Computed values

We ran PBEsol+D3 on GeH6K2Si [Pm, monoclinic] and found that its theoretical minimum direct band gap is 2.177 eV.

When Sn3SSe5 [R3] (+3.6% shear strain between [1-100] and [11-20]) is calculated with MACE-MPA-0+D3(BJ) (machine-learned potential), the lowest ω_opt(Γ) (< 0 if imaginary) is 59.50 cm⁻¹.

When BaRhZn2 [R3m, rhombohedral] (at the lattice parameters of BaRhCu2) is calculated with DFT (r2SCAN), the electron-phonon resistivity at 300 K is 40.9 micro-ohm cm.

We ran HSE12s on NbMnRuIr [F-43m] and found that its DOS near E_F (about ±0.2 eV) is 0.109 states/eV per atom, its spin polarisation near the Fermi level is -3.87 % and its max. atomic spin moment m_s is 4.414 Bohr magnetons.

When rutile germanium dioxide [P4_2/mnm, tetragonal] (-2% uniaxial strain parallel to [110]) is calculated with r2SCAN+D3(BJ) (remark: without LO-TO splitting), the highest Γ-point phonon frequency is 890 cm⁻¹. Experimentally, unstrained GeO2 (rutile-type, P42/mnm) has a highest zone-centre phonon of 873 cm⁻¹ (300 K, micro-Raman spectroscopy).

When AlCd2NaS4 [I-42m, tetragonal] (at the lattice parameters of NaMg2AlS4) is calculated with hybrid DFT (HSE06), the theoretical E_gap is 3.29 eV.

When Al5InN3P3 [P3m1, trigonal] is calculated with PET-MAD-S 1.6 (machine-learned potential), the C44 is 46.10 GPa, the ν (Hill average) is 0.288, the estimated Vickers hardness (empirical correlation) is 8.196 GPa, the speed of sound (longitudinal, polycrystalline) is 7.374 km/s, the polycrystalline shear wave velocity is 4.026 km/s and the Debye characteristic temperature from elastic data is 531.7 K.

We ran hybrid DFT (HSE06) on AgOSY [R-3m, rhombohedral] and found that its theoretical E_gap is 2.08 eV.

We ran DFT-PBEsol on Ba2F2Te2Zn [P-4m2, tetragonal] (+2.25% shear, axes [001] and [100]) (remark: without LO-TO splitting) and found that its highest Γ-point phonon frequency is 256 cm⁻¹.

When GeIn2N4Zn [Pm, monoclinic] is calculated with DFT (r2SCAN), the theoretical density is 6.479 g/cm³, the ⟨d_NN⟩ is 1.959 angstrom, the a-axis lattice constant is 5.483 angstrom, the b is 3.333 angstrom, the lattice parameter c is 5.943 angstrom and the angle between the a and c axes of the conventional cell is 90.23 deg.

We ran DFT-PBEsol on LiCu2VSeS3 [Cm] and found that its compression modulus is 28 GPa.

When FeCo4Mn [P6/mmm] (-1.2% uniaxial strain along [0001]) is calculated with PBEsol+SOC (remark: doubtful), the DOS near E_F (about ±0.2 eV) is 1.530 states/eV per atom, the max. atomic spin moment m_s is 2.149 Bohr magnetons and the highest atom-resolved orbital moment m_L in absolute value is 0.047 Bohr magnetons.

We ran DFT (r2SCAN) on Ti2ZnZr3 [P4/mmm, tetragonal] and found that its cell volume per atom is 19.8 Å^3/atom.

When HfRuZr4 [P4/mmm, tetragonal] is calculated with hybrid DFT (HSE06) (remark: without LO-TO splitting), the highest Γ-point phonon frequency is 231 cm⁻¹.

We ran PET-OMat-S (machine-learned potential) on AgGe2LiSr [I-4m2, tetragonal] (at the lattice parameters of SrAgCuGe2) and found that its lowest ω_opt(Γ) (< 0 if imaginary) is 74.86 cm⁻¹.

We ran DFT (r2SCAN) on NiPtTiZn [I-4m2, tetragonal] (-0.75% uniaxial strain parallel to [100]) and found that its mean Fermi velocity ⟨v_F⟩ is 1.877 10⁵ m/s, its E_strained − E_unstrained is 0.159 meV atom⁻¹ and its uniaxial tensile stress (negative in compression) is -0.537 GPa.

When AlIr2NbSr [I-4m2, tetragonal] is calculated with DFT (r2SCAN), the electron-phonon resistivity at 300 K is 59.9 micro-ohm cm.

When BrFr2I3Tl2 [Pm, monoclinic] (-1% uniaxial strain parallel to [001]) is calculated with hybrid DFT (HSE06), the cell volume per atom is 51.1 Å^3/atom.

When CaN4Sr7 [R3m, rhombohedral] is calculated with hybrid DFT (HSE06), the lowest ω_opt(Γ) (< 0 if imaginary) is 88.67 cm⁻¹.

When N3NbTi2 [I4/mmm, tetragonal] is calculated with DFT (r2SCAN) (remark: without LO-TO splitting), the highest Γ-point phonon frequency is 606 cm⁻¹.

When MoSi2-type AlAu2 [I4/mmm, tetragonal] ((110) plane strained biaxially by +3%) is calculated with PET-OMAD-S (machine-learned potential) (remark: without LO-TO splitting), the highest Γ-point phonon frequency is 250 cm⁻¹.

When Se2TeZn3 [Imm2, orthorhombic] ((001) plane strained biaxially by -3%) is calculated with Stillinger-Weber (force field), the E_strained − E_unstrained is 16.31 meV atom⁻¹ and the avg. in-plane stress (+ = tension) is -3.583 GPa.

We ran DFT-PBEsol on GeNbNi [P6_3mc, hexagonal] and found that its ab-plane ρ × λ is 63.81 10⁻¹⁶ Ω m², its ρλ along the c-axis is 9.273 10⁻¹⁶ Ω m², its ν (Hill average) is 0.289, its speed of sound (longitudinal, polycrystalline) is 5.884 km/s, its polycrystalline shear wave velocity is 3.204 km/s and its Debye characteristic temperature from elastic data is 440.0 K.

When Nb3W3Ge2Si [P-62m] is calculated with hybrid DFT (HSE06), the lowest ω_opt(Γ) (< 0 if imaginary) is 109.5 cm⁻¹.